DFT results

At the HSE level, a (001) thin film of rubidium bromide (RbBr) (~10 Å thick, outermost Rb replaced by Ag) shows a calculated minimum vertical band gap of 2.843 eV.

At the HSE06@PBE level, the ordered Ge0.5Sn0.5O2(010) surface [Cmmm] (t_film = 6.6 Å) shows a calculated minimum vertical band gap of 2.879 eV.

According to PBE0, the ordered Sc0.5In0.25Al0.25N(11-20) surface [R-3m] (t_film = 4.7 Å) has a calculated minimum vertical band gap of 1.973 eV.

According to PBE+D3(BJ), the Be1 Cd1 S1 Se1(11-20) surface [R3m] (t_film = 5.8 Å) has a calculated minimum vertical band gap of 2.361 eV.

At the GGA-PBEsol level, the ordered SrZr0.5Ti0.5O3(100) surface [I4/m] (t_film = 11.2 Å) shows a calculated minimum vertical band gap of 3.008 eV.

At the GGA-PBEsol level, the 3C-silicon carbide(110) surface [F-43m] (6.2 Å layer with hydrogen surface passivation) shows a calculated minimum vertical band gap of 2.342 eV. Measurements on bulk SiC (3C, F-43m) find a smallest direct gap of 5.8 eV (X5v-X1c critical point transition, assigned with band calculation, reflectivity).

According to rev-vdW-DF2, ordered Mo0.5W0.5Se2 [C2/m] has a calculated minimum vertical band gap of 1.219 eV. Experiment gives Mo0.5W0.5Se2 (alloy, P63/mmc) a smallest direct gap of 1.6 eV (80 K, reflectance).

At the HSE06@PBE level, the ordered AlP0.25As0.75(010) surface [Cm] (t_film = 10.0 Å) shows a calculated minimum vertical band gap of 1.828 eV.

According to HSE, a nanosheet of α-tin(II) sulfide [Pnma] (thickness 1 layer) has a calculated minimum vertical band gap of 2.251 eV. As measured, bulk SnS (orthorhombic, Pnma) has a smallest direct gap of 1.3 eV.

According to HSE06@PBE, the Ge2 S1 Sn1 Te2(010) surface [Cm] (t_film = 8.4 Å) has a calculated minimum vertical band gap of 1.391 eV.

At the r²SCAN level, the (010) surface of LiInSe2 [Pna21] (8.4 Å film) shows a calculated minimum vertical band gap of 2.345 eV. As measured, bulk LiInSe2 (Pna21) has a band gap of 2.86 eV.

According to PBE0@PBE, the Cd2 S2 Se1 Zn1(11-20) surface [P3m1] (t_film = 4.1 Å) has a calculated minimum vertical band gap of 3.861 eV.

According to HSE, the CuPt-ordered Ga0.5Al0.5As(11-20) surface [R3m] (t_film = 4.0 Å) has a calculated minimum vertical band gap of 2.637 eV.

At the HSE06@PBE level, the (11-20) surface of Li2NbBiO6 [R-3] (5.2 Å film) shows a calculated minimum vertical band gap of 2.731 eV.

According to TPSS, the (10-10) facet of aluminum nitride (AlN) (t_film = 8.1 Å) has a calculated minimum vertical band gap of 2.793 eV. Measurements on bulk AlN (P63mc) find a band gap of 6.28 eV.

According to HSE06@PBE, Ca1 Mg1 O4 [P21/c] has a calculated minimum vertical band gap of 5.872 eV.

According to HSE03, a nanosheet of ordered In0.5Ga0.5S0.5Se0.5 [R3m] (number of layers: 2) has a calculated minimum vertical band gap of 1.896 eV.

According to GGA-PBE, the ordered K0.8Na0.2Cl(100) surface [C2/m] (t_film = 19.1 Å) has a calculated minimum vertical band gap of 3.704 eV.

At the r2SCAN+D3(BJ) level, ordered In0.5Ga0.5S [P63mc] shows a calculated minimum vertical band gap of 1.502 eV.

At the GGA-PBE level, the As1 S1 Sb1 Te2(010) surface [C2/m] (t_film = 4.0 Å) shows a calculated minimum vertical band gap of 1.359 eV.

According to HSE06@PBE, the Cl1 H1 Li2(10-10) surface [R-3m] (t_film = 5.8 Å) has a calculated minimum vertical band gap of 4.943 eV.

According to HSE, a nanosheet of Ag1 Cl4 In1 [C2/m] (number of layers: 2) has a calculated minimum vertical band gap of 3.378 eV.

At the HSE level, the (100) facet of lanthanum copper oxyselenide (LaCuOSe) [P4/nmm] (t_film = 8.1 Å) shows a calculated minimum vertical band gap of 2.385 eV. As measured, bulk LaCuOSe (tetragonal, P4/nmm) has a band gap of 2.82 eV (direct).

According to DFT-LDA, ordered W0.5Mo0.5STe [Cm] has a calculated minimum vertical band gap of 1.105 eV.